DFT results

Ti₂V₃Al₃ (space group Pmmm) by r²SCAN → average volume per atom 15.0 Å3/atom
CuGaAl (space group P4₂/mmc) by r²SCAN → average volume per atom 15.7 Å3/atom
K₂AuInI₆ (space group R3) by r2SCAN+rVV10 → average volume per atom 39.1 Å3/atom
CrCuAl₂ (space group P4/mmm) by r²SCAN → average volume per atom 13.6 Å3/atom
ZrSnTe₃ (space group Pnma) by r2SCAN+rVV10 → average volume per atom 33.0 Å3/atom
Ni₂CuB₂ (space group P4/mbm) by r²SCAN → average volume per atom 8.5 Å3/atom
terbium diantimonide (space group Cmce) by r2SCAN+rVV10 → average volume per atom 27.5 Å3/atom
TiRh₄Al₃ (space group P4/mmm) by r²SCAN → average volume per atom 13.6 Å3/atom
Ag₂MgInSe₄ (space group I4̄) by r2SCAN+rVV10 → average volume per atom 26.7 Å3/atom
Pd₂Cu₂Al₃ (space group R3̄m) by r²SCAN → average volume per atom 13.6 Å3/atom
K₂PuCl₅ (space group Pnma) by r2SCAN+U → average volume per atom 27.9 Å3/atom [experiment: volume 27.54 Å³/atom (diffraction)]
Y₂Co₃Al (space group R3̄m) by r²SCAN → average volume per atom 16.8 Å3/atom
Ag2Sb2S5 (space group P-1) by r²SCAN → average volume per atom 24.6 Å3/atom
TaW₄Ge₂Si₈ (space group I4/mmm) by r²SCAN → average volume per atom 13.9 Å3/atom
Ag₂Au₅Zn₅ (space group C2/m) by r²SCAN → average volume per atom 16.1 Å3/atom
Y₃CrB₇ (space group Cmcm) by r²SCAN → average volume per atom 11.6 Å3/atom
Na₂Mn₂SnS₆ (space group C2/m) by r²SCAN → average volume per atom 21.2 Å3/atom
TlAgPuS3 (space group Cmcm) by r²SCAN → average volume per atom 24.9 Å3/atom
BiMg₂MnO₆ (space group Cmcm) by r2SCAN+U → average volume per atom 13.1 Å3/atom
CsKRhF₆ (space group P312) by r²SCAN → average volume per atom 22.1 Å3/atom
MnNi₆Al₅ (space group Cmmm) by r²SCAN → average volume per atom 11.8 Å3/atom
NaLiSbCl₆ (space group P3̄1c) by r2SCAN+rVV10 → average volume per atom 24.2 Å3/atom
Li₃SrOsN₃ (space group R3̄) by r²SCAN → average volume per atom 12.2 Å3/atom
SrMgAu₅ (space group I4̄m2) by r²SCAN → average volume per atom 20.2 Å3/atom